DFT results

Compound & Symmetry & Case & Functional & Remark & Highest optical phonon frequency at Γ [cm⁻¹] & lab value \\
\hline
VAl3O6 & R3 & - & PET-OMat-S (machine-learned potential) & without LO-TO splitting & 694 & - \\
AlB2-type BaGa$_{2}$ & No. 191 & - & GGA-PBEsol & without LO-TO splitting & 200 & - \\
SnGeSi6 & R3m & - & GFN1-xTB (tight binding) & without LO-TO splitting & 452 & - \\
GaAlO$_{3}$ & No. 161 & - & GGA-PBE & without LO-TO splitting & 684 & - \\
rock-salt hafnium mononitride & - & - & optB88-vdW & without LO-TO splitting & 482 & - \\
magnesium orthotitanate (Mg$_{2}$TiO$_{4}$) & No. 164 & - & GGA-PBEsol & without LO-TO splitting & 757 & Mg2TiO4 (alloy, Fd-3m): highest zone-centre phonon = 728 cm⁻¹ (Raman spectroscopy) \\
CaF2-type nickel disilicide & - & biaxially strained by +2.4% in the (001) plane & GGA-PBE & without LO-TO splitting & 346 & - \\
wurtzite cadmium selenide & - & shear strain of +2.25% between the [11$\bar{2}$0] and [1$\bar{1}$00] directions & GGA-PBEsol & without LO-TO splitting & 190 & - \\
Mg$_{2}$PBr & No. 156 & biaxially strained by -3.6% in the (0001) plane & SevenNet-l3i5 (machine-learned potential) & without LO-TO splitting & 320 & - \\
Cs$_{4}$Au$_{6}$S$_{5}$ & No. 157 & - & r²SCAN & without LO-TO splitting & 350 & - \\
CuAsF$_{4}$ & No. 166 & - & SevenNet-0 (machine-learned potential) & without LO-TO splitting & 306 & - \\
Co$_{2}$Cu$_{3}$Al$_{5}$ & No. 123 & - & GGA-PBE & without LO-TO splitting & 383 & - \\
PbSi4 & I-4m2 & - & MACE-MPA-0 (machine-learned potential) & without LO-TO splitting & 398 & - \\
Ta$_{3}$WNbC$_{5}$ & No. 44 & - & PET-MAD-S 1.6 (machine-learned potential) & without LO-TO splitting & 608 & - \\
carbon (C) & - & ultrathin sheet, in-plane uniaxial ε = +2%, ⊥ shortest lattice translation & GGA-PBE & doubtful: the k-mesh, or the interpolation on it, may be too coarse; without LO-TO splitting & 1541 & - \\
ordered Ti$_{0.5}$Hf$_{0.5}$C & No. 160 & - & rev-vdW-DF2 & without LO-TO splitting & 684 & - \\
CuPt-ordered Ga$_{0.5}$In$_{0.5}$As & No. 160 & - & MACE-MPA-0 (machine-learned potential) & without LO-TO splitting & 238 & - \\
TiTaCo$_{6}$ & No. 123 & - & EAM (force field) & without LO-TO splitting & 325 & - \\
Na$_{4}$Cr$_{4}$PAs$_{3}$ & No. 25 & - & PET-OMat-S (machine-learned potential) & without LO-TO splitting & 348 & - \\
In3GaSe3S & P3m1 & at 1 GPa & r2SCAN+D3(BJ) & without LO-TO splitting & 285 & - \\
Ir$_{4}$Ga$_{3}$Si & No. 229 & - & PET-MAD-S 1.6 (machine-learned potential) & without LO-TO splitting & 227 & - \\
ordered Ge$_{0.75}$Si$_{0.25}$ & No. 186 & (0001) plane strained biaxially by -2.4%, remaining dimensions unchanged & MACE-MPA-0 (machine-learned potential) & without LO-TO splitting & 370 & - \\
In2GaAlP4 & Pmm2 & - & MACE-MPA-0 (machine-learned potential) & without LO-TO splitting & 394 & - \\
NiAs-type NiBi & P63/mmc & +2% uniaxial strain along [0001], other dimensions held & PET-OMAD-S (machine-learned potential) & without LO-TO splitting & 188 & - \\